DFT results

Calculations on monoclinic As$_2$S$_5$ [No. 14] with r2SCAN yield a crystallographic density D$_x$ of 2.59 g/cm3, an E$_{hull}$ (compound itself excluded from the hull) of 44 meV/atom and a cohesive energy E$_c$ of 3.01 eV per atom.
Calculations on La2O2Te [I4/mmm] (element: O, hole: whole) with r²SCAN, with a whole hole yield an O K-edge E$_0$ (first inflection, FCH) of 531.1 eV, an energy of the first absorption maximum at the oxygen K edge in the full-core-hole (FCH) approximation of 532.6 eV, a cross-section σ at the first oxygen K-edge NEXAFS peak with a full 1s hole of 1.102 Mb and a position of the most intense feature in the oxygen K-edge spectrum calculated with a full 1s hole of 532.6 eV.
With Boltzmann equation in r²SCAN, we obtain for defect chalcopyrite ZnGa$_2$Te$_4$ (temperature: 300) an avg. lattice thermal conductivity (LTC) at 300 K with the r2SCAN meta-GGA of 5.58 W/(m K), a lattice contribution to the thermal conductivity along the least conducting axis at 300 K, calculated by solving the BTE with the r²SCAN functional of 5.27 W/(m K), a lattice thermal conductivity anisotropy ratio κ$_{max}$/κ$_{min}$ at 300 K (BTE, r2SCAN) of 1.17, an average phonon broadening relative to mode frequency at 300 K from the BTE with the r2SCAN functional of 0.81 % and a coherence fraction κ$_C$/(κ$_P$ + κ$_C$) at 300 K from r2SCAN BTE calculations of 0.73 %.
Calculations on trigonal SnTe$_2$ [No. 164] with r2SCAN yield a formation energy per atom of -0.13 eV per atom.
With r2SCAN, we obtain for cubic ZnBe$_3$Te$_4$ [No. 215] a crystallographic density D$_x$ of 5.19 g/cm3, an E$_{hull}$ (compound itself excluded from the hull) of 17 meV/atom and a cohesive energy E$_c$ of 3.22 eV per atom.
With a model fitted to full electron-phonon transport (PBEsol, on bands fitted to HSE06's, with spin-orbit coupling), we obtain for Cd3ZnS4 [P-43m] (carriers: holes) an optimised power factor S²σ for hole doping (directional mean, model calibrated on full matrix elements) of 11 μW/(cm K²).
With G0W0@r²SCAN, we obtain for trigonal LiTa$_2$Se$_4$ [No. 164] a G0W0 quasiparticle lifetime of electrons 2 eV above the Fermi level of 7.4 fs, a G0W0 electron inelastic mean free path at 2 eV of 1.8 nm, a G0W0 electron inelastic mean free path at 5 eV of 0.9 nm, a G0W0 quasiparticle lifetime of holes 2 eV below the Fermi level of 4.8 fs and an inelastic mean free path (IMFP) of 2 eV holes from G₀W₀ of 1.44 nm.
With r²SCAN+rVV10, we obtain for CdSbSe2Cl [C2/m] an effective electron mass m$_n$* in the direction of lowest mass of 0.15 m₀, a heaviest principal electron mass of 0.96 m₀, a CB to CB+1 separation ΔE at the CBM k-point of 0.98 eV, a minimum energy separation to the next conduction band for states near the CBM of 0.57 eV, an abs(E$_c$↑ − E$_c$↓) of 0.00 eV and a m$_h$* along the lightest direction of 0.52 m₀.
Calculations on orthorhombic Li$_2$TiTeO$_6$ [No. 34] with r²SCAN+rVV10 yield a crystallographic density D$_x$ of 4.59 g/cm3, an E$_{hull}$ (compound itself excluded from the hull) of -18 meV/atom and a cohesive energy E$_c$ of 5.02 eV per atom.
Calculations on a (101)-oriented surface of tetragonal Ba$_3$TiO$_5$ [No. 140] with r2SCAN yield a surface formation energy of 0.65 J/m².
With r2SCAN, we obtain for rhombohedral MgB [No. 166] a relative width of the superconducting gap distribution on the Fermi surface in r2SCAN, with any spin-orbit coupling correction of 329 %, a clean-limit λ$_L$ (r2SCAN, SOC-corrected where applicable) of 40 nm, a clean-limit coherence length (r2SCAN, with any SOC correction) of 863 nm, a λ × mean-squared phonon energy from r2SCAN (SOC correction included, if any) of 1814 meV² and a logarithmic average phonon frequency ω$_{log}$ in r2SCAN, including any spin-orbit correction of 56.4 meV.
With r²SCAN+rVV10, we obtain for monoclinic AgCuHgSiS$_4$ [No. 7] a formation energy per atom of -0.45 eV per atom.
With Boltzmann equation in the hybrid HSE06, with Ba's mass set to 40, we obtain for BaCr2O4 [Pmmn] (temperature: 300, mass of: Ba, mass: 40.0) a mean frequency-normalised phonon broadening at 300 K from HSE06 Boltzmann transport with one element's atomic mass artificially changed of 0.81 %, a relative coherence contribution to the lattice thermal conductivity at 300 K (BTE, HSE06, mass of one element modified) of 2.84 %, a four-phonon scattering fraction for heat-carrying phonons at 300 K (BTE, HSE06, one element's mass changed) of 2.7 % and a MFP above which phonons carry half of the heat at 300 K (HSE06 Boltzmann transport, mass of one element altered) of 59.0 nm.
Calculations on orthorhombic perovskite SrZrO$_3$ [No. 62] with HSE06 yield a high-frequency dielectric constant of 4.01, a frequency of the lowest-lying optic mode at the zone centre of 93 cm-1 and a highest Γ-point phonon frequency including LO–TO splitting of 798 cm-1.
With r²SCANh, we obtain for hexagonal perovskite Ba$_5$Nb$_4$O$_{15}$ a formation energy per atom of -3.22 eV per atom.
Calculations on tetragonal SrRh$_2$Ge$_2$ [No. 139] with r2SCAN yield a net spin moment of 0.00 Bohr magnetons per atom.
With r²SCAN linear response, we obtain for Fe4Zn5 [I4/mmm] (transition: Curie) a MFA Curie temperature from linear-response J$_{ij}$ of 1801 K, a θ$_{CW}$ (linear response) of 1801 K and a width of the magnon spectrum calculated by linear response of 733 meV.
With r2SCAN, we obtain for hexagonal Hf$_2$Sn [No. 194] a calculated E$_g$ of 0.00 eV.
Calculations on cubic GaAs with r2SCAN yield a r2SCAN electron-phonon coupling constant λ at a doping of 0.1 holes per atom of 0.31, an ω$_{log}$ (r2SCAN, 0.1 holes/atom) of 16.8 meV, an anisotropic T$_c$ at a doping of 0.1 holes per atom (r2SCAN) of 0.1 K and a superconducting T$_c$ at 0.1 holes/atom (r2SCAN) of 0.1 K.
With r2SCAN, we obtain for chalcopyrite CuGaS$_2$ a lattice thermal conductivity κ$_a$ at 300 K from r2SCAN BTE calculations of 10.67 W/(m K), a b-axis κ$_l$ at T = 300 K obtained by solving the BTE with the r²SCAN functional of 10.67 W/(m K), a c-axis lattice thermal conductivity at 300 K from the Boltzmann transport equation with r2SCAN of 12.10 W/(m K), a Λ$_{50}$ at 300 K (phonon BTE, r2SCAN) of 216.5 nm, an isotopically pure average lattice thermal conductivity at 300 K (r2SCAN, BTE) of 11.21 W/(m K) and a r2SCAN BTE 4ph share of heat-carrying phonon scattering at T = 300 K of 12.8 %. As measured, it has a thermal conductivity of 9.3 W/(m K) (295 K).
With Boltzmann equation in the hybrid HSE06, we obtain for orthorhombic Cu$_2$CdSnTe$_2$Se$_2$ [No. 42] (temperature: 300) an average lattice thermal conductivity at 300 K from the Boltzmann transport equation (HSE06) of 3.92 W/(m K), a lowest principal lattice thermal conductivity (LTC) at 300 K from an HSE06 phonon BTE calculation of 3.58 W/(m K), a ratio of largest to smallest principal lattice thermal conductivity at 300 K from the phonon Boltzmann equation at the HSE06 level of 1.17, a HSE06-BTE average phonon linewidth normalized by frequency at 300 K of 3.49 % and a relative weight of the Wigner coherence term in κ$_{lat}$ at 300 K (BTE with the HSE06 hybrid functional) of 2.51 %.
Calculations on tetragonal AgCuZnGeTe$_4$ [No. 82] with Boltzmann equation in r²SCAN (remark: without scattering by electrons) yield a lattice thermal conductivity anisotropy ratio κ$_{max}$/κ$_{min}$ at 300 K (BTE, r2SCAN) of 1.24, a lattice contribution to the thermal conductivity along the least conducting axis at 300 K, calculated by solving the BTE with the r²SCAN functional of 2.84 W/(m K) and an average lattice thermal conductivity at 300 K from the Boltzmann transport equation with r2SCAN of 3.29 W/(m K).
With r2SCAN, we obtain for monoclinic PaHfCo$_2$ [No. 11] a crystallographic density D$_x$ of 13.01 g/cm3, an E$_{hull}$ (compound itself excluded from the hull) of 4 meV/atom, a cohesive energy E$_c$ of 5.85 eV per atom and a Fermi-level density of states of 0.49 per eV per atom.
With r2SCAN, we obtain for tetragonal Y$_4$GeSe$_3$ [No. 139] a median-to-maximum ratio of the plasma frequencies along the three principal axes of 1, a solar absorptivity of a planar surface of 56 %, a light transmittance τ$_v$ of a layer of thickness 10 nm under daylight illumination of 53 %, a plasmonic FOM (−Re ε/Im ε) at 633 nm of 0.00, an optical reflectivity at a wavelength of 633 nm of 25 % and a reflectivity difference ΔR between polarisations at λ = 633 nm of 4 points.
With r2SCAN, we obtain for monoclinic LaCuTeS [No. 14] a lattice thermal conductivity κ$_a$ at 300 K from r2SCAN BTE calculations of 1.50 W/(m K), a b-axis κ$_l$ at T = 300 K obtained by solving the BTE with the r²SCAN functional of 2.23 W/(m K), a c-axis lattice thermal conductivity at 300 K from the Boltzmann transport equation with r2SCAN of 1.56 W/(m K), a Λ$_{50}$ at 300 K (phonon BTE, r2SCAN) of 27.8 nm, an isotopically pure average lattice thermal conductivity at 300 K (r2SCAN, BTE) of 1.77 W/(m K) and a r2SCAN BTE 4ph share of heat-carrying phonon scattering at T = 300 K of 9.9 %.
With r2SCAN, we obtain for tetragonal Mg$_7$Pt$_2$Au$_2$ [No. 139] an average volume per atom of 17.6 Å³/atom.
Calculations on tetragonal MnPd$_2$Ag [No. 139] with r2SCAN yield an average volume per atom of 15.5 Å³/atom.
Calculations on CsCl-type ZrCo (nonmagnetic calculation) with r2SCAN yield an average volume per atom of 15.8 Å³/atom. In experiments on ZrCo (Pm-3m), the volume is 16.09 Å³/atom (diffraction).
Calculations on cubic Y$_3$Ni$_6$Zn$_2$ [No. 229] with r²SCAN, for the best-conducting or the mean polarisation (remark: above a zero of ε1 at 0.32 eV that is too damped to count) yield a lowest plasmon energy for the most conductive or the average polarisation of 13.37 eV.
With r2SCAN, we obtain for a (102)-oriented surface of orthorhombic Tc$_3$Fe$_{13}$ [No. 38] a surface formation energy of 2.76 J/m².
Calculations on a (110)-oriented surface of cubic Y$_2$Co$_2$O$_7$ [No. 227] with r2SCAN yield a surface formation energy of 1.29 J/m².
Calculations on trigonal LaRhTeO$_6$ [No. 163] (temperature: 600, carriers: electrons, doping: 19) with r²SCAN's bands with HSE06's correction to the gap (with spin-orbit coupling) yield a calculated E$_g$^SOC of 4.11 eV.